DFT results

DFT-r2SCAN predicts that the (100) surface of Pb2SnSe3 in Immm (4.3 Å film) has an ionisation energy of 4.91 eV. HSE06@PBE gives a sheet of 2H-WTe2 (2 layers thick) an ionisation energy of 4.66 eV. DFT-PBEsol gives a sheet of Bi3SbTeSe5 an ionisation energy of 5.70 eV. DFT-PBE predicts that the (110) facet of chalcopyrite CuBS2 (3.6-Å-thick slab) has an ionisation energy of 5.84 eV. HSE06@PBE predicts that the (110) facet of rutile SnO2 in P4_2/mnm (10.1-Å-thick slab) has an ionisation energy of 8.59 eV. When SnO2 (rutile, P42/mnm) is measured, the ionisation energy is 8.5 eV. rev-vdW-DF2 gives the (11-20) facet of trigonal ordered Sn0.25Si0.25Ge0.5 in P3m1 (H-terminated 8.3 Å slab) an ionisation energy of 4.85 eV. DFT-PBE predicts that the (110) facet of BC8 Sn (H-terminated 8.4 Å slab) has an ionisation energy of 4.48 eV. DFT-PBEsol predicts that the (001) surface of InI in Cmcm (7.0 Å film) has an ionisation energy of 5.25 eV. revPBE gives a sheet of orthorhombic BN in Fmm2 (2 layers thick) an ionisation energy of 5.66 eV. HSE06@PBE gives the (11-20) facet of rhombohedral ordered Cd0.5Zn0.5Te in R3m (8.9-Å-thick slab) an ionisation energy of 5.69 eV. DFT-HSE06 gives the (111) facet of diamond (C) (H-terminated 4.1 Å slab) an ionisation energy of 4.79 eV. DFT (LDA) gives the (111) surface of diamond-cubic Ge in Fd-3m (6.6 Å film, hydrogen-capped) an ionisation energy of 4.19 eV. PBE+D4 gives the (110) surface of rock-salt NaBr in Fm-3m (8.5 Å film) an ionisation energy of 6.02 eV. DFT-PBE predicts that the (110) facet of chlorargyrite (AgCl) (11.9-Å-thick slab) has an ionisation energy of 5.74 eV. In experiments on AgCl (Fm-3m), the ionisation energy is 6 eV (photoemission threshold). HSE06@PBE predicts that the (11-20) facet of trigonal Al2InP2As in P3m1 (6.0-Å-thick slab) has an ionisation energy of 5.81 eV. PBE+D3(BJ) gives a sheet of monoclinic Bi2Sb4Se6Te3 in C2/m (1L nanosheet) an ionisation energy of 5.44 eV. DFT-PBE gives the (010) facet of orthorhombic ordered Sn0.5Si0.5O2 in Cmmm (12.9-Å-thick slab) an ionisation energy of 7.23 eV. DFT-PBEsol gives the (110) facet of NaCl-type LiI (4.3-Å-thick slab) an ionisation energy of 5.96 eV. As measured, LiI (Fm-3m) has an ionisation energy of 7.3 eV (photoemission threshold). r2SCAN+rVV10 predicts that the (10-10) facet of 2H-AlP (13.4-Å-thick slab) has an ionisation energy of 5.92 eV. DFT-PBEsol predicts that the (001) facet of monoclinic ordered Ge0.5Si0.5O2 in P2_1 (7.0-Å-thick slab) has an ionisation energy of 8.07 eV. WC predicts that a sheet of MoTe2 has an ionisation energy of 4.94 eV. DFT (LDA) predicts that the (001) facet of rock salt PbTe (12.9-Å-thick slab) has an ionisation energy of 4.75 eV. In experiments on PbTe (Fm-3m), the ionisation energy is 5 eV (photoemission threshold). HSEsol predicts that the (11-20) facet of trigonal Ga3As2Sb in P3m1 (8.2-Å-thick slab) has an ionisation energy of 5.25 eV. DFT-HSE06 gives the (010) facet of orthorhombic ordered Sc0.5Al0.5N in Pna2_1 (6.8-Å-thick slab) an ionisation energy of 5.29 eV. DFT-r2SCAN gives the (11-20) surface of GeSnSSe in R3m (8.0 Å film) an ionisation energy of 4.99 eV. DFT (LDA) gives a sheet of trigonal HfO2 in P-3m1 (3 layers thick) an ionisation energy of 8.15 eV. r2SCAN+D4 gives a sheet of BiSb3Te6 in Pm (1 layer) an ionisation energy of 5.15 eV. LAK gives a sheet of 1T-HfS2 in P-3m1 (4 layers thick) an ionisation energy of 6.72 eV. vdW-DF-cx predicts that the (11-20) facet of rhombohedral ZnSiN2 in R3m (9.2-Å-thick slab) has an ionisation energy of 5.35 eV. optB88-vdW gives a sheet of rhombohedral Bi2MnTe4 in R-3m (2 layers thick) an ionisation energy of 4.72 eV. DFT-r2SCAN gives a sheet of 3R-WS2 in R3m (4 layers) (remark: doubtful) an ionisation energy of 5.09 eV. In experiments on WS2 (R3m), the ionisation energy is 5.74 eV (film, 1 layer). PBE+D3(BJ) gives a sheet of rhombohedral WSSe in R3m (1L nanosheet) (remark: doubtful) an ionisation energy of 5.77 eV.